First-principles data

WC gives Rb2Zn2AsSb (P-6m2) an E_f of -0.37 eV per atom.
PET-MAD-S 1.6 (machine-learned potential) gives InGaAl3Sb5 (R3m, no. 160) a minimum optical phonon frequency ω_min at the Γ point (imaginary modes negative) of 30.83 1/cm, an orientation-averaged phonon thermal conductivity at 300 K of 17.30 W/m·K, a 300 K lattice thermal conductivity (LTC) transverse to the c axis of 20.29 W/m·K, a lattice contribution to the c-axis thermal conductivity at 300 K of 11.31 W/m·K and an isotropic average of the lattice thermal conductivity tensor at 300 K in the absence of isotopic disorder of 17.55 W/m·K.
r2SCAN+rVV10 gives ZrTiSi2 (P21/m, no. 11) an E_f of -0.87 eV per atom.
r2SCAN predicts that PbGe8C (R3m) has an E_f of 0.39 eV per atom.
r2SCAN+rVV10 predicts that SnPtS3Se (Cm, no. 8) (remark: without LO-TO splitting) has a highest optical phonon frequency at Γ of 333 1/cm.
HSE06 gives Cd3SnSe4 (Pm-3m, no. 221) an electronic density of states near the Fermi level (within about 0.4 eV) of 0.113 states/eV per atom.
r2SCAN predicts that HfZr2TaN4 (P3m1) has a density of 10.76 g/cm^3, an average nearest-neighbor distance of 2.236 Å, a lattice parameter a of 3.111 Å, a unit-cell parameter c of 11.01 Å and a Ta-site bond length averaged over the 6 nearest neighbours of 2.220 Å.
When Ga2S3 (Cc) is measured, a = 11.117, b = 6.404, c = 7.03 Å (powder, X-ray diffraction, on the paper's own axes). When unstrained Ga2S3 (monoclinic, Cc) is measured, the density is 3.7 g/cm³ (298 K). HSE06 gives alpha′-Ga2S3 (Cc, no. 9) (-1% [010] uniaxial strain) a lattice parameter a of 11.37 Å, a b-axis length of 6.433 Å, a unit-cell parameter c of 7.085 Å, a density of 3.529 g/cm^3, an average nearest-neighbor distance of 2.248 Å and a shortest Ga–X distance (X in the first shell) of 2.202 Å.
PBEsol gives Cd3STe2 (Cmc21, no. 36) a minimum optical phonon frequency ω_min at the Γ point (imaginary modes negative) of 30.48 1/cm, an orientation-averaged phonon thermal conductivity at 300 K of 3.830 W/m·K and an isotropic average of the lattice thermal conductivity tensor at 300 K in the absence of isotopic disorder of 3.874 W/m·K.
PBEsol gives KAuC2 (P4/mmm, no. 123) an εs of 8.1.
r2SCAN0 gives Hg5SeTe4 (Imm2) a theoretical VBM–CBM gap of 0.37 eV.
MACE-MPA-0 (machine-learned potential) gives YNi3Au2 (P6/mmm) a G_VRH of 59.93 GPa, an isotropic Young's modulus in the Voigt–Reuss–Hill (VRH) scheme of 157.1 GPa, a C11 of 220.5 GPa, a C12 of 100.2 GPa, a C13 of 86.63 GPa and a C33 of 259.5 GPa.